Task: estimate the DFT-PBE result for scandium orthotantalate (ScTaO4) in P-4m2.
Answer: volume 11 A^3/atom

Task: estimate the DFT (LDA) result for ScTiN2 in P4/mmm (at 10 GPa).
Answer: lowest zone-center optical phonon frequency (negative if imaginary) 303.6 cm⁻¹

Task: estimate the MACE-MPA-0 (machine-learned potential) result for NiAs-type nickel bismuthide ((11-20) in-plane biaxial strain of -0.8%).
Answer: volume 20 A^3/atom

Task: estimate the DFT-PBE result for intermetallic PdNi2 in P-3m1.
Answer: magnetic moment 0.6 μ_B/atom

Task: estimate the DFT-PBEsol result for CoSnSb2 in R3m.
Answer: ΔHf 0.3 eV/atom

Q: What does DFT-PBEsol give for Fe2O3 in R-3c (+1.6% biaxial strain in the (0001) plane) (remark: doubtful: the run may have ended in a false, metastable or unconverged electronic or spin state)?
A: The magnetic moment is 0.4 μ_B/atom.
Experiment gives unstrained Fe2O3 (α (hematite), R-3c) a saturation moment per atom of 0.002 μB (in a saturating field, along perpendicular to [111], weak ferromagnetic moment of canted antiferromagnet).

Q: What does AM05 give for a two-dimensional structure of niobium(IV) selenide (NbSe2)?
A: The ΔHf is -0.9 eV/atom.

Task: estimate the DFT-PBEsol result for CoB in Cmcm (+1.2% uniaxial strain along [100]) (remark: doubtful: it includes the strain energy of another functional's geometry).
Answer: strain energy 3.527 meV per atom

Q: What does DFT-PBEsol give for Sc3In2AlN6 (scandium indium aluminum nitride) in C2/m (under biaxial strain of -2.4% in the (001) plane, other dimensions fixed)?
A: The electron effective mass is 0.50 m_0.

Task: estimate the PET-OMat-S (machine-learned potential) result for RbGeBrI2 in Cm.
Answer: volume 44 A^3/atom

Q: What does DFT-PBE give for rhombohedral double perovskite Ba2BiTaO6 (under biaxial strain of +2% in the (0001) plane, other dimensions fixed)?
A: The mean distance to the closest neighbouring atom is 2.227 angstrom, the min. Ta–1NN distance is 2.030 angstrom and the d_max from Ta to its first coordination shell is 2.030 angstrom.

Q: What does MACE-MPA-0 (machine-learned potential) give for InLiSe (indium lithium selenide) in P4/mmm?
A: The elastic constant C44 is 0.74 GPa and the Poisson's ratio (Hill) is 0.361.

Q: What does rev-vdW-DF2 give for B2NP in P-6m2?
A: The bulk modulus is 91 GPa.

Q: What does DFT-r2SCAN give for Ba4V6MoO16 in Fmm2?
A: The maximum site-projected spin moment is 1.730 μB.

Q: What does DFT-r2SCAN give for brookite (titanium(IV) oxide) (+5.4% [010]/[001] shear strain)?
A: The calculated direct band gap is 2.792 eV.
When unstrained TiO2 (brookite, Pbca) is measured, the band gap is 3.2 eV (direct).

Q: What does MACE-MPA-0 (machine-learned potential) give for wurtzite GaAs in P63mc (+2% biaxial strain in the (10-10) plane)?
A: The lowest zone-center optical phonon frequency (negative if imaginary) is 59.31 cm⁻¹.

Q: What does DFT (LDA) give for elemental iron (Fe) in Im-3m (initial structure: BCC)?
A: The lattice parameter a is 2.750 angstrom, the volumetric mass density is 8.922 g/cc, the mean distance to the closest neighbouring atom is 2.381 angstrom and the shortest interatomic distance involving Fe is 2.381 angstrom.
As measured, Fe (Im-3m) has a = 2.866 Å (bcc) and a density of 7.86 g/cm³ (bc cubic, 293 K).

Task: estimate the HSE06@PBE result for BN in Fmm2 (-1.5% biaxial strain in the (010) plane).
Answer: calculated direct band gap 6.022 eV
In experiments on BN (hexagonal layered, P63/mmc), the smallest direct gap is 6.36 eV (film, 300 K, photocurrent excitation spectroscopy).

Task: estimate the DFT-r2SCAN result for a sheet of In3GaSe3S (+0.75% biaxial strain in its plane).
Answer: mean distance to the closest neighbouring atom 2.551 angstrom, vertical distance between the top and bottom atoms 5.315 angstrom, min. In–1NN distance 2.581 angstrom and d_max from In to its first coordination shell 2.778 angstrom

Task: estimate the DFT-PBEsol result for 2H-carborundum in P6_3mc (initial structure: wurtzite).
Answer: total-energy difference E − E_P3m1 2.96 meV per atom

Task: estimate the MS2 result for NbTaCSi in P4/mmm.
Answer: electronic DOS in a window of about ±0.2 eV centered on the Fermi energy 0.503 states/eV per atom and average electron speed at the Fermi level 6.110 10⁵ m/s

Task: estimate the DFT-PBE result for Ba2WO5 in Pnma (on the lattice of Sr2WO5).
Answer: calculated direct band gap 2.943 eV
When unstrained Ba2WO5 (Pnma) is measured, the band gap is 3.9 eV (powder, UV-vis diffuse reflectance).

Task: estimate the MACE-MPA-0 (machine-learned potential) result for intermetallic Na4Au3 in Cmmm (remark: without LO-TO splitting).
Answer: highest optical phonon frequency at Γ 200 cm⁻¹

Task: estimate the DFT (LDA) result for Zr2S3Te in Pmn21 (remark: doubtful).
Answer: electronic DOS in a window of about ±0.4 eV centered on the Fermi energy 0.393 states/eV per atom